hexagonal AgScGe (P-62m); r2SCAN (remark: without LO-TO splitting); highest-frequency Γ mode without LO–TO splitting: 237 cm^-1
rhombohedral Rb2SrSe2O8 (R-3m); r2SCAN (remark: has imaginary modes; without LO-TO splitting); highest-frequency Γ mode without LO–TO splitting: 906 cm^-1
Sr3CaCu4O8 (Pmmm); r2SCAN (remark: has imaginary modes; without LO-TO splitting); highest-frequency Γ mode without LO–TO splitting: 601 cm^-1
AlPO4·2H2O (P21/c); r2SCAN (remark: without LO-TO splitting); highest-frequency Γ mode without LO–TO splitting: 3534 cm^-1
tetragonal VZnMg6O8 (P4/mmm); r²SCAN+U (remark: without LO-TO splitting); highest-frequency Γ mode without LO–TO splitting: 634 cm^-1
orthorhombic tungsten trioxide (WO3) (Pbcm); r2SCAN (remark: has imaginary modes; without LO-TO splitting); highest-frequency Γ mode without LO–TO splitting: 1058 cm^-1
diaspore (AlO(OH)) (Pnma); r2SCAN (remark: without LO-TO splitting); highest-frequency Γ mode without LO–TO splitting: 3132 cm^-1; vs measured: AlO(OH) (boehmite, orthorhombic, Cmc21): highest zone-centre phonon 3290 cm⁻¹ (powder, 300 K, FTIR)
Sc5Te3 (P63/mcm); r2SCAN (remark: without LO-TO splitting); highest-frequency Γ mode without LO–TO splitting: 287 cm^-1
Ba2YbBiO6 (R-3); r2SCAN (remark: without LO-TO splitting); highest-frequency Γ mode without LO–TO splitting: 676 cm^-1
monoclinic CoSrSbO5 (C2/c); r²SCAN+U (remark: without LO-TO splitting); highest-frequency Γ mode without LO–TO splitting: 808 cm^-1
tetragonal BiZnBaF (P4/nmm); r²SCAN+rVV10 (remark: has imaginary modes; without LO-TO splitting); highest-frequency Γ mode without LO–TO splitting: 233 cm^-1
tetragonal AlCd2AgSe4 (I-42m); r²SCAN+rVV10 (remark: without LO-TO splitting); highest-frequency Γ mode without LO–TO splitting: 353 cm^-1
tetragonal Bi2Ni4Zr3Sb2 (I-42m); r2SCAN (remark: without LO-TO splitting); highest-frequency Γ mode without LO–TO splitting: 236 cm^-1
monoclinic Rb2S2O3·H2O (C2/m); r2SCAN (remark: has imaginary modes; without LO-TO splitting); highest-frequency Γ mode without LO–TO splitting: 3774 cm^-1
orthorhombic ZnTm2BaO5 (Pnma); r2SCAN (remark: without LO-TO splitting); highest-frequency Γ mode without LO–TO splitting: 619 cm^-1
RbYIn2Cl6 (R3); r²SCAN+rVV10 (remark: has imaginary modes; without LO-TO splitting); highest-frequency Γ mode without LO–TO splitting: 267 cm^-1
monoclinic SnO5S (C2/c); r2SCAN (remark: without LO-TO splitting); highest-frequency Γ mode without LO–TO splitting: 1156 cm^-1
Ca5P3F (P63/mcm); r2SCAN (remark: has imaginary modes; without LO-TO splitting); highest-frequency Γ mode without LO–TO splitting: 309 cm^-1
monoclinic Sr2CuSe2O6Cl2 (P2_1/c); r2SCAN (remark: without LO-TO splitting); highest-frequency Γ mode without LO–TO splitting: 852 cm^-1
BaGa2Ge2O8 (P21/c); r2SCAN (remark: without LO-TO splitting); highest-frequency Γ mode without LO–TO splitting: 884 cm^-1
orthorhombic Cd2HgS3 (Cmc2_1); r²SCAN+rVV10 (remark: without LO-TO splitting); highest-frequency Γ mode without LO–TO splitting: 298 cm^-1
rhombohedral Gd2(C3H2O6)3·6H2O (R32); r²SCAN+rVV10 (remark: without LO-TO splitting); highest-frequency Γ mode without LO–TO splitting: 3594 cm^-1
rhombohedral RuSr3O6 (R-3); r2SCAN (remark: without LO-TO splitting); highest-frequency Γ mode without LO–TO splitting: 684 cm^-1
hexagonal InScO3 (P6_3/mmc); r2SCAN (remark: without LO-TO splitting); highest-frequency Γ mode without LO–TO splitting: 651 cm^-1